Simulation summary

Task: estimate the DFT (r2SCAN) result for the (11-26) surface of YZr2B6 in P6/mmm.
Answer: E_vac − E_F 3.47 eV

Q: What does DFT (PBEsol) give for Ta3V2WC in Fd-3m?
A: The enthalpy of formation is -0.32 eV per atom.

Q: What does r²SCAN+U give for Ti2NbWO8 in P2/m?
A: The net magnetic moment μ is 0.00 Bohr magnetons per atom.

Q: What does DFT (r2SCAN) give for the (001) surface of PbLaBi3Nb2O11Te in P21?
A: The ionization potential is 3.14 eV.

Q: What does DFT (r2SCAN) give for Lu2PdSi3 in C222_1?
A: The atomic volume is 18.5 A^3/atom.

Q: What does PBEsol, with the gap widened to HSE06's give for NaPrCd2S4 in P-3m1 (carriers: electrons) (remark: 4f levels left out)?
A: The high-frequency dielectric constant with the band gap corrected to the HSE06 value is 5.1 and the static dielectric constant ε_0 with a scissor correction to the HSE06 gap is 13.8.

Task: estimate the DFT (PBEsol) result for Cs2Bi2V2WO12 (110) in C2/c.
Answer: specific surface energy 0.29 J m⁻²

Task: estimate the DFT (r2SCAN) result for HfTaN2 in P63/mmc.
Answer: root-mean-square band velocity at E_F 5.07 10⁵ m/s, plasma frequency along the a axis 4.77 eV, unscreened plasma frequency along b 4.77 eV and intraband plasma frequency for c-axis polarisation 5.94 eV

Task: estimate the AMSET without the carriers' screening of phonons (r²SCAN's bands fitted to HSE06's, with spin-orbit coupling) result for ilmenite-type CuVO3 in R-3.
Answer: fraction of hole scattering due to polar phonons in the pure crystal at 600 K 76 %, AMSET peak σS² along the most favorable axis divided by σS² along the least favorable axis at equal p-type doping and 600 K 1.5, (S²σ)_max for hole doping along the highest-PF axis (AMSET, T = 600 K) 10.3 μW/(cm K²), AMSET-predicted p-type electrical conductivity at a carrier density of 10¹⁹ cm⁻³ and T = 600 K 2 S/cm and hole mobility at p = 10¹⁹ cm⁻³ and 600 K (AMSET) 1 cm2/V·s

Task: estimate the hybrid DFT (HSE06) result for BaLa4Si3O13 in P6_3 (temperature: 300).
Answer: HSE06 κ_ph(300 K) along the crystallographic c axis from the Peierls–Boltzmann equation 1.37 W m⁻¹ K⁻¹

Task: estimate the DFT (r2SCAN) result for InCl in Fm-3m.
Answer: theoretical minimum direct band gap 1.60 eV

Task: estimate the r²SCAN+rVV10 result for PtTe4 (110) in P4/m.
Answer: E_vac − E_F 4.71 eV

Q: What does DFT (r2SCAN) give for Pt5Ga3 in Cmmm?
A: The enthalpy of formation is -0.58 eV per atom.

Task: estimate the an optimally tuned hybrid with spin-orbit coupling result for Zn3BeAl8O16 in P6_3mc.
Answer: theoretical band-gap energy 7.95 eV

Task: estimate the r²SCAN+rVV10 result for Sr3PdO4 in Pnma.
Answer: shear modulus μ 43 GPa and Young's modulus of elasticity 112 GPa

Q: What does DFT (r2SCAN) give for Ta2Ni4Ir in C2/m?
A: The D_calc is 14.41 g/cm³, the E_hull (compound itself excluded from the hull) is 63 meV atom⁻¹, the E_coh is 6.32 eV per atom and the DOS(E_F) is 0.44 per eV per atom.

Task: estimate the AMSET without the carriers' screening of phonons (r²SCAN's bands fitted to HSE06's, with spin-orbit coupling) result for MgSb2O4 in P42/mbc (temperature: 900, bands: hse06, carriers: electrons, doping: 19).
Answer: thermoelectric power from AMSET for 10¹⁹ electrons/cm³ at 900 K -489 μV K⁻¹, maximum n-type power factor at 900 K (AMSET) 3.8 μW/(cm K²), (S²σ)_max along the best-performing axis (n-type, T = 900 K, AMSET) 9.8 μW/(cm K²), AMSET n-type PF_best/PF_worst at 900 K and the optimal doping for the best axis 12.0 and peak n-type ZT at 900 K with an assumed lattice thermal conductivity 0.26

Q: What does r²SCANh give for corundum-type Ti2O3 in R-3c?
A: The atomic volume is 10.4 A^3/atom.
In experiments on it, the volume is 10.44 Å³/atom (diffraction).

Task: estimate the DFT (r2SCAN) result for Lu6IrO12 in R-3.
Answer: net magnetic moment μ 0.00 Bohr magnetons per atom

Q: What does DFT (r2SCAN) give for GdFeNi4 in Cmmm?
A: The bulk modulus B_0 is 153 GPa.

Q: What does DFT (PBEsol) give for MgNb6O16 in P1?
A: The net magnetic moment μ is 0.00 Bohr magnetons per atom.

Task: estimate the r²SCAN+rVV10 result for Ca2InS3 in P-3m1.
Answer: D_calc 3.53 g/cm³, E_hull (compound itself excluded from the hull) 152 meV atom⁻¹, E_coh 4.46 eV per atom and DOS(E_F) 0.34 per eV per atom

Q: What does a learned potential, harmonic, on a structure that the potential relaxed and DFT didn't give for Zr3Ti2TaO in Fd-3m (element: Ta)?
A: The lowest zone-center optical phonon frequency (MLIP, imaginary shown as negative) is 19 cm-1, the highest zone-centre mode wavenumber from an ML force field neglecting LO/TO splitting is 375 cm-1, the lowest vibrational wavenumber among modes that double the unit cell (machine-learned force field, negative when imaginary) is 19 cm-1, the most negative phonon frequency (MLIP, 0 if no imaginary modes) is 0 cm-1, the maximum phonon frequency (machine-learning potential) is 375 cm-1 and the first moment of the normalised phonon DOS from a machine-learned potential is 186 cm-1.

Task: estimate the hybrid DFT (HSE06) result for YScTe3Se in P-1.
Answer: theoretical band-gap energy 0.97 eV

Q: What does r²SCAN+rVV10 give for La4O (221) in Pm-3m?
A: The specific surface energy is 0.98 J m⁻².

Q: What does hybrid DFT (HSE06) give for Au3BS3 in P-3m1?
A: The theoretical minimum direct band gap is 1.62 eV.

Q: What does DFT (r2SCAN) give for Li3B5O8(OH)2 in P41212?
A: The net magnetic moment μ is 0.00 Bohr magnetons per atom.

Q: What does r²SCAN+rVV10 give for TeS4O14 in P21/c?
A: The D_calc is 3.20 g/cm³, the E_hull (compound itself excluded from the hull) is -13 meV atom⁻¹ and the E_coh is 4.09 eV per atom.

Task: estimate the hybrid DFT (HSE06) result for ordered Hg0.2Cd0.8Te in R3m.
Answer: theoretical band-gap energy 1.03 eV
When Hg0.2Cd0.8Te (alloy, F-43m) is measured, the band gap is 1.05 eV (300 K, optical transmission).

Q: What does HSE06+D3 give for CdTiSiO5 in C2/c?
A: The net magnetic moment μ is 0.00 Bohr magnetons per atom.

Task: estimate the DFT (r2SCAN) result for GdScO3 in Pnma.
Answer: theoretical band-gap energy 4.62 eV

Task: estimate the DFT (r2SCAN) result for Al2S3 in Pnma.
Answer: enthalpy of formation -1.25 eV per atom
In experiments on Al2S3 (P61), the formation enthalpy is -172.9 kcal/mol (298 K, combustion microbomb calorimetry).